DFT results

PET-OMat-S+D3(BJ) (machine-learned potential) run on monoclinic SnZrS4 (P2/m, monoclinic) finished: shear modulus (Hill average) = 22.75 GPa, Young's modulus (Hill average) = 57.33 GPa, Poisson's ratio (Hill average) = 0.260
MACE-MPA-0 (machine-learned potential) run on zinc-blende GaP finished: shear modulus (Hill average) = 41.22 GPa, Young's modulus (Hill average) = 105.6 GPa, elastic constant C11 = 120.6 GPa, elastic constant C12 = 60.01 GPa, elastic constant C44 = 50.64 GPa, highest zone-centre vibration of the computed cell = 344.5 cm⁻¹; vs experiment: shear modulus 56.5 GPa, Young's modulus 139 GPa (polycrystal, 298 K), C11 141.2 GPa (cubic ZnS structure), C12 63 GPa (293 K), C44 70.47 GPa (zincblende, single crystal, 300 K, n-type, 1-8e16 cm-3)
PBE+D3(BJ) run on monoclinic SnHfS2Se2 (P2/m, monoclinic) (remark: doubtful) finished: shear modulus (Hill average) = 18.50 GPa, Young's modulus (Hill average) = 47.11 GPa, Poisson's ratio (Hill average) = 0.273
PET-OMat-S+D3(BJ) (machine-learned potential) run on monoclinic Sb4SeS3Te2 (Pm, monoclinic) finished: shear modulus (Hill average) = 16.15 GPa, Young's modulus (Hill average) = 41.13 GPa, highest zone-centre vibration of the computed cell = 241.3 cm⁻¹, energy of mixing from Sb2Se2Te and Sb2S2Te in the R3m structure = -1.954 meV/atom, Poisson's ratio (Hill average) = 0.274
MACE-MPA-0 (machine-learned potential) run on orthorhombic Ni3CoB2 (Fmm2, orthorhombic) finished: shear modulus (Hill average) = 104.3 GPa, Young's modulus (Hill average) = 274.1 GPa, Poisson's ratio (Hill average) = 0.314, longitudinal speed of sound in a polycrystal = 6.888 km/s, transverse speed of sound in a polycrystal = 3.584 km/s, elastic Debye temperature = 579.5 K
PET-OMat-S (machine-learned potential) run on B2 CoAl (Pm-3m, cubic) finished: shear modulus (Hill average) = 101.7 GPa, Young's modulus (Hill average) = 255.8 GPa, Poisson's ratio (Hill average) = 0.258, longitudinal speed of sound in a polycrystal = 7.116 km/s, transverse speed of sound in a polycrystal = 4.064 km/s, elastic Debye temperature = 594.1 K; vs experiment: Young's modulus 300 GPa, Debye temperature 630 K (calorimetric, adiabatic low-temperature calorimetry)
PET-OMat-S (machine-learned potential) run on hexagonal ZrHf3 (P-6m2, hexagonal) finished: shear modulus (Hill average) = 52.60 GPa, Young's modulus (Hill average) = 134.6 GPa, elastic constant C11 = 171.9 GPa, elastic constant C12 = 60.66 GPa, elastic constant C13 = 63.82 GPa, elastic constant C33 = 197.6 GPa
MACE-MPA-0 (machine-learned potential) run on YScTa2O8 (P1) finished: shear modulus (Hill average) = 76.30 GPa, Young's modulus (Hill average) = 199.7 GPa, highest zone-centre vibration of the computed cell = 778.6 cm⁻¹, energy of mixing from YTaO4 and ScTaO4 in the P21 structure = 7.038 meV/atom
MACE-MPA-0 (machine-learned potential) run on monoclinic SnGeCSi2 (Cm, monoclinic) finished: shear modulus (Hill average) = 28.38 GPa, Young's modulus (Hill average) = 75.23 GPa, highest zone-centre vibration of the computed cell = 623.6 cm⁻¹, Poisson's ratio (Hill average) = 0.325, longitudinal speed of sound in a polycrystal = 4.842 km/s, transverse speed of sound in a polycrystal = 2.464 km/s
MACE-MPA-0 (machine-learned potential) run on thortveitite-type Lu2Si2O7 finished: shear modulus (Hill average) = 70.67 GPa, Young's modulus (Hill average) = 183.9 GPa; vs experiment: Young's modulus 178 GPa
MACE-MPA-0 (machine-learned potential) run on tetragonal FeZrRbAs2 (I-4m2, tetragonal) (remark: doubtful: it relaxed to a cell whose proportions differ from the given one's by over 8%) finished: shear modulus (Hill average) = 13.51 GPa, Young's modulus (Hill average) = 34.96 GPa, elastic constant C11 = 46.80 GPa, elastic constant C12 = 20.18 GPa, elastic constant C13 = 18.06 GPa, elastic constant C33 = 48.54 GPa
SevenNet-l3i5 (machine-learned potential) run on tetragonal ZnMg3Se2S2 (P4/mmm, tetragonal) finished: shear modulus (Hill average) = 37.44 GPa, Young's modulus (Hill average) = 95.90 GPa
MACE-MPA-0 (machine-learned potential) run on cubic PtRbCsCl6 (F-43m, cubic) finished: shear modulus (Hill average) = 5.94 GPa, Young's modulus (Hill average) = 14.69 GPa, highest zone-centre vibration of the computed cell = 320.9 cm⁻¹, Poisson's ratio (Hill average) = 0.238, longitudinal speed of sound in a polycrystal = 2.205 km/s, transverse speed of sound in a polycrystal = 1.294 km/s
GGA-PBEsol run on orthorhombic W2GeSi3 (Amm2, orthorhombic) finished: shear modulus (Hill average) = 187.4 GPa, Young's modulus (Hill average) = 438.8 GPa
MACE-MPA-0 (machine-learned potential) run on α-AlLiO2 finished: shear modulus (Hill average) = 105.6 GPa, Young's modulus (Hill average) = 259.2 GPa, elastic constant C11 = 417.2 GPa, elastic constant C12 = 108.3 GPa, elastic constant C13 = 36.32 GPa, elastic constant C33 = 276.8 GPa
MACE-MPA-0+D3(BJ) (machine-learned potential) run on Ti4Co4SbAs3 (P-43m) finished: shear modulus (Hill average) = 81.78 GPa, Young's modulus (Hill average) = 215.1 GPa, highest zone-centre vibration of the computed cell = 302.8 cm⁻¹, energy of mixing from TiCoSb and TiCoAs in the F-43m structure = 11.28 meV/atom, Poisson's ratio (Hill average) = 0.315, longitudinal speed of sound in a polycrystal = 6.534 km/s
GFN1-xTB (tight binding) run on trigonal SnSi5C6 (P3m1, trigonal) finished: shear modulus (Hill average) = 125.5 GPa, Young's modulus (Hill average) = 311.6 GPa, elastic constant C11 = 408.7 GPa, elastic constant C12 = 118.5 GPa
PET-OMat-S (machine-learned potential) run on YRe2GeC (Cmcm) finished: shear modulus (Hill average) = 63.42 GPa, Young's modulus (Hill average) = 171.2 GPa, highest zone-centre vibration of the computed cell = 875.8 cm⁻¹, Poisson's ratio (Hill average) = 0.350, longitudinal speed of sound in a polycrystal = 4.969 km/s, transverse speed of sound in a polycrystal = 2.388 km/s
PET-MAD-S 1.6 (machine-learned potential) run on Ga5P2N2As (Cm) finished: shear modulus (Hill average) = 63.33 GPa, Young's modulus (Hill average) = 157.6 GPa, highest zone-centre vibration of the computed cell = 589.2 cm⁻¹, energy of mixing from Ga5P4As and Ga5N4As in the Cm structure = 103.7 meV/atom, Poisson's ratio (Hill average) = 0.245, Vickers hardness (empirical estimate) = 9.563 GPa
SevenNet-0 (machine-learned potential) run on Y2O3 (R-3c) finished: shear modulus (Hill average) = 58.68 GPa, Young's modulus (Hill average) = 154.2 GPa, elastic constant C11 = 243.3 GPa, elastic constant C12 = 127.1 GPa, elastic constant C13 = 92.46 GPa, elastic constant C33 = 166.8 GPa; vs experiment: Y2O3 (Ia-3): shear modulus 65 GPa, Young's modulus 181.1 GPa (polycrystal, 293 K)
PET-OMat-S (machine-learned potential) run on CuNiZn2S8 (P-1) finished: shear modulus (Hill average) = 33.93 GPa, Young's modulus (Hill average) = 88.24 GPa, highest zone-centre vibration of the computed cell = 484.1 cm⁻¹, energy of mixing from NiZnS4 and CuZnS4 in the P21/c structure = -5.922 meV/atom, Poisson's ratio (Hill average) = 0.300, longitudinal speed of sound in a polycrystal = 5.326 km/s
PET-OMat-S (machine-learned potential) run on CoIr (P4/mmm) finished: shear modulus (Hill average) = 146.4 GPa, Young's modulus (Hill average) = 360.1 GPa, Poisson's ratio (Hill average) = 0.230, longitudinal speed of sound in a polycrystal = 5.025 km/s, transverse speed of sound in a polycrystal = 2.976 km/s, elastic Debye temperature = 421.6 K
LDA run on orthorhombic In2Al2PAs3 (Amm2, orthorhombic) finished: shear modulus (Hill average) = 35.86 GPa, Young's modulus (Hill average) = 91.84 GPa, energy of mixing from In4PAs3 and Al4PAs3 in the Amm2 structure = 11.74 meV/atom, Poisson's ratio (Hill average) = 0.281, Vickers hardness (empirical estimate) = 5.414 GPa, longitudinal speed of sound in a polycrystal = 5.034 km/s
PET-OMAD-S (machine-learned potential) run on hexagonal TaP (P-6m2, hexagonal) finished: shear modulus (Hill average) = 113.0 GPa, Young's modulus (Hill average) = 284.8 GPa, elastic constant C11 = 268.8 GPa, elastic constant C12 = 118.4 GPa, elastic constant C13 = 166.6 GPa, elastic constant C33 = 405.8 GPa